DFT results

hafnium tungsten oxide (HfWO₅) [Pmn2₁], ε = -3.6% along [100], all other strain components zero; HSE06@PBE; calculated bandgap 2.65 eV
M-YTaO₄; r2SCAN; calculated bandgap 4.60 eV [experiment: band gap 5.0 eV (transmittance)]
silver titanium sulfide (AgTiS₂) [R3m]; PBEsol; calculated bandgap 0.00 eV
In₂Ga₄Se₃S₃, freestanding sheet, uniaxial strain of +1.5% parallel to the shortest primitive vector; HSE06@PBE; calculated bandgap 2.68 eV
tungsten molybdenum nitride (WMo₂N₃) [Cmc2₁], under an applied pressure of 7.5 GPa; PBEsol; calculated bandgap 0.00 eV
SnGeSSe [Pm]; rev-vdW-DF2; calculated bandgap 0.59 eV
Pb₃Si₃C₂ [P3m1]; PBEsol; calculated bandgap 0.00 eV
tantalum molybdenum rhenium sulfide (TaMo₂ReS₈) [Pmm2], -1% biaxial strain parallel to (010); vdW-DF-C09 (remark: doubtful); calculated bandgap 0.65 eV
tin silicide (SnSi₂) [P3m1]; B3LYP; calculated bandgap 1.02 eV
indium aluminum gallium sulfide (InAl₂GaS₆) [R3]; HSE06@PBE; calculated bandgap 2.80 eV
B₆N₅Sb [P-62m]; SCAN; calculated bandgap 0.21 eV
Te-I, +3.6% uniaxial deformation along [0001]; PBE; calculated bandgap 0.00 eV [experiment: unstrained Te (P3121): band gap 0.34 eV (crystalline Te)]
ZB GaAs; HSE06@PBE; calculated bandgap 0.83 eV [experiment: band gap 1.43 eV (zincblende)]
InAlPSb [Pmm2], +2% biaxial strain in the (001) plane; PBE; calculated bandgap 0.25 eV
gamma-TiCu [P4/nmm], +1.6% uniaxial strain along [100], other dimensions held; AM05; calculated bandgap 0.00 eV
antifluorite K₂O, ε = +1.6% along [111], all other strain components zero; PBE0@PBE; calculated bandgap 4.02 eV